Calculated properties

* 2H-SiC (space group P63mc): PBEsol theoretical minimum direct band gap 3.833 eV [experimental value: SiC (3C, F-43m): smallest direct gap = 6.0 eV (298 K)]
* YScO3 (space group R3c): HSE06 theoretical minimum direct band gap 6.258 eV
* YB6 (space group Pm-3m): revTPSS density of states within about 0.2 eV of the Fermi energy 0.120 states/eV per atom
* Ge7C (space group Amm2): GFN1-xTB (tight binding) volume 21.5 Å³ per atom
* Li2TaAsO6 (space group R-3): RPBE theoretical minimum direct band gap 3.129 eV
* willemite-II Si3N4 (space group I-43d): PET-OMat-S (machine-learned potential) K0 250 GPa [experimental value: Si3N4 (P63/m): bulk modulus = 270 GPa (equation of state)]
* K2TaNbO6 (space group Fm-3m): WC ΔEf -2.79 eV per atom
* CoFe (space group P-6m2): r2SCAN+rVV10 (remark: doubtful: a missing or small moment may come from starting with too little spin, or none) volume 9.8 Å³ per atom [experimental value: CoFe (Pm-3m): volume = 11.66 Å³/atom (diffraction)]